| Compound | Space group | System | Functional | Calculated VBM–CBM gap [eV] | expt. |
|---|---|---|---|---|---|
| Cd1 Mg1 Te2 | P3m1 | - | GGA-PBE | 1.2 | - |
| HgTe | - | (110) film, about 12 Å thick, with Se for the outermost Te | HSE06@PBE | 0.7 | - |
| Mn1 Na2 O8 Ta3 | R3m | - | GGA-PBE | 0.0 | - |
| tetragonal γ-LiAlO2 | - | (001) surface plane, 4.7 Å thick | revTPSS | 3.7 | - |
| cubic AlP | - | (110) surface plane, 11.6 Å thick | GGA-PBE | 1.3 | bulk AlP (F-43m): band gap 2.5 eV |
| Ga2 S1 Se1 | P-6m2 | - | optB88-vdW | 0.8 | - |
| β-GaS | - | atomically thin sheet, layer count 1 | HSE06@PBE | 3.3 | GaS (hexagonal layered, P63/mmc): optical gap 3.02 eV (few layers, film, 2 layers, UV-visible absorption spectroscopy) |
| Al4 As3 Ga1 Sb2 | R3m | (11-20) surface plane, 4.2 Å thick | HSE | 2.4 | - |
| Au6 Cu1 | R-3m | (11-20) surface plane, 7.3 Å thick | GGA-PBEsol | 0.0 | - |
| B1 N1 | P-6m2 | atomically thin sheet, 2-layer stack | PBE0@PBE | 6.4 | B1 N1 (P-6m2): optical gap 6.1 eV (film, 1 layer, 10 K, deep-UV reflectance and photoluminescence) |
| Nb1 O5 Ta1 | Cm | (010) surface plane, 3.9 Å thick | GGA-PBEsol | 2.6 | - |
| As2 Na2 Pd1 | Cmcm | - | r²SCAN | 0.4 | - |